Computed values

## BaHgSe₂ (Amm2, #38), +1% [100] uniaxial strain
PBEsol results
volume: 30 Å³ per atom
expt.: unstrained BaHgSe2 (Pmc21): volume 30.76 Å³/atom (153 K, diffraction)

## In2Ga2PAs3 (R3m), +3% biaxial strain in the (10-10) plane
PBEsol results
volume: 26 Å³ per atom

## HfWC (P31m)
HSE06 results
volume: 14 Å³ per atom

## LaAuSe₂ (Pnnm, #58)
optB88-vdW results
volume: 28 Å³ per atom

## Cd₈S₅Te₃ (P3m1, #156)
r2SCAN results
volume: 29 Å³ per atom

## BiSbSe₂Te (P2₁/m, #11), 3 GPa
optB88-vdW results
volume: 29 Å³ per atom

## Li2CdSnBr6 (R3), +1.5% biaxial strain in the (10-10) plane
rev-vdW-DF2 results
volume: 28 Å³ per atom

## NaLiZnS2 (P3m1)
PBEsol results
volume: 18 Å³ per atom

## PbHg₃Se₂Te₂ (Cm, #8)
r2SCAN results
volume: 33 Å³ per atom

## 4Ha-tantalum diselenide, under biaxial strain of -2% in the (0001) plane
HSE06+D3(BJ) results
volume: 20 Å³ per atom
expt.: unstrained TaSe2 (P63/mmc): volume 21.67 Å³/atom (diffraction)

## SnI₃ (C2/m, #12)
LDA results
volume: 44 Å³ per atom

## wolframite InTaO4 (P2/c), -0.5% biaxial strain in the (001) plane
HSE06 results
volume: 12 Å³ per atom
expt.: unstrained InTaO4 (P2/c): volume 11.98 Å³/atom (diffraction)

## ZrTiNbN₃ (I4mm, #107)
r2SCAN results
volume: 11 Å³ per atom

## TaNb₂WP₄ (Pmm2, #25)
optB86b-vdW results
volume: 15 Å³ per atom

## SrSnSSe (P4/mmm)
LDA results
volume: 26 Å³ per atom

## GaSc₂Al₂N₅ (C2, #5)
HISS results
volume: 12 Å³ per atom